Computed values

Compound	Space group	System	Functional	Calculated bandgap energy [eV]	lab value
YLa5O9	P3m1	-	AM05	3.79	-
tetragonal SrC2	I4/mmm	-	PBE	1.69	-
Al4PAs3	Amm2	-	HSEsol	1.97	-
Al2AsSb	Ima2	-	HSE06@PBE	1.14	-
Hf2LaNaSe6	Amm2	-	PBE0@PBE	1.85	-
Ga2InScO6	R3	-	HSEsol	4.47	-
In	I41/amd	-	vdW-DF-cx	0.00	In (I4/mmm): band gap 0 eV (a metal, no gap)
NbLa3O7	Cmcm	-4.5% uniaxial strain along [100]	PBE0@PBE	5.50	unstrained NbLa3O7 (phase not stated): band gap 3.9 eV (powder)
AuBr	P42/ncm	-	PBE+D3	1.29	-
NaCl-type BaTe	-	+1.2% uniaxial strain along [001]	PBEsol0	2.74	-
Mg3SeTe2	Imm2	-	HSEsol	2.85	-
Ti2CaO5	Pmmn	at 15 GPa	HSE06	3.46	-
HfSi2C3	Cmc21	-	GW (G₀W₀@PBE)	0.52	-
Ge2SbS2I3	Cmcm	at 0.5 GPa	HSE06@PBE	1.35	-
Ni2NH	P-4m2	-	PBE	0.00	-
AlGaSb2	P-4m2	-	LAK	0.79	-
stannite-type SnZnCu2S4	-	+1.5% uniaxial strain along [001]	PBE	0.00	-
RuNi2Ge	Fm-3m	-	LAK	0.00	-
GaAlN2	Pmc21	-	GW (G₀W₀@PBE)	4.36	-
cubic GaLaO3	-	-	HSE06@PBE	5.05	GaLaO3 (Pnma): band gap 4.4 eV
Cu3N	Pm-3m	-1.2% uniaxial strain along [001]	HSE06	0.84	unstrained Cu3N (Pm-3m): band gap 1.75 eV
MgC6	P6/mmm	on the lattice of InC6	PBE	0.00	-
GeTe	-	sheet	PBE	0.88	-
Al2GaP3	I-4m2	-	HSE06@PBE	2.27	-